Computed values

* Rb3CeEr2S6 in #12: r²SCAN+rVV10 mean atomic volume 27 Å³ per atom
* Sc6MgAl3 in #11: DFT (r2SCAN) mean atomic volume 21 Å³ per atom
* Sr3NiAg in #12: DFT (r2SCAN) mean atomic volume 36 Å³ per atom
* FeNi2 in #8: DFT (r2SCAN) mean atomic volume 11 Å³ per atom
* MgPdF4 in #65: DFT (r2SCAN) mean atomic volume 13 Å³ per atom
* Fe2PtAl in #216: DFT (r2SCAN) mean atomic volume 13 Å³ per atom
* CaCu2In3 in #191: DFT (r2SCAN) mean atomic volume 21 Å³ per atom
* Sr2CaPd2 in #71: DFT (r2SCAN) mean atomic volume 29 Å³ per atom
* manganese hexafluorozirconate (MnZrF6) in #12: r²SCAN+U+rVV10 mean atomic volume 14 Å³ per atom
* C11H8Cl2N2OS in #2: r²SCAN+rVV10 mean atomic volume 11 Å³ per atom
* C22H16N2O in #1: r²SCAN+rVV10 mean atomic volume 9 Å³ per atom [experiment: volume 9.95 Å³/atom (293 K, diffraction)]
* CeTcPH in #129: DFT (r2SCAN) mean atomic volume 16 Å³ per atom
* PrMn7O12 in #12: r²SCAN+U mean atomic volume 10 Å³ per atom
* Cs3Ce3ThTe8 in #166: r²SCAN+rVV10 mean atomic volume 44 Å³ per atom
* C12H17ClN3O6 in #43: r²SCAN+rVV10 mean atomic volume 9 Å³ per atom
* Cs3YAc2O6 in #12: DFT (r2SCAN) mean atomic volume 21 Å³ per atom
* Mg14CuBi in #187: DFT (r2SCAN) mean atomic volume 22 Å³ per atom
* Ba8P4OF2 in #139: r²SCAN+rVV10 mean atomic volume 30 Å³ per atom
* Li6Pu2O7 in P-1: r²SCAN+U mean atomic volume 12 Å³ per atom
* KPuTiO5 in C2/c: DFT (r2SCAN) mean atomic volume 16 Å³ per atom
* Y4Mg3Mn2 in #10: DFT (r2SCAN) mean atomic volume 26 Å³ per atom
* K3Y3NpSe8 in R-3m: r²SCAN+rVV10 mean atomic volume 30 Å³ per atom
* In3Si23 in #223: DFT (r2SCAN) mean atomic volume 20 Å³ per atom
* SrMgIn4 in Immm: DFT (r2SCAN) mean atomic volume 28 Å³ per atom
* Ce3Pb4Sn3 in #65: DFT (r2SCAN) mean atomic volume 29 Å³ per atom
* Rh3InAl2 in #123: DFT (r2SCAN) mean atomic volume 14 Å³ per atom
* Ti2RuSi2 in P4/mbm: DFT (r2SCAN) mean atomic volume 15 Å³ per atom
* Ce2IrPdGe4 in #38: DFT (r2SCAN) mean atomic volume 20 Å³ per atom
* Cs3Sn2Br4Cl3 in #71: r²SCAN+rVV10 mean atomic volume 38 Å³ per atom
* Sc6Ni2In in #71: DFT (r2SCAN) mean atomic volume 20 Å³ per atom
* SrRu2Si2 in #139: DFT (r2SCAN) mean atomic volume 18 Å³ per atom
* ordered Na1.5Li0.5ZrSe3 in #12: DFT (r2SCAN) mean atomic volume 23 Å³ per atom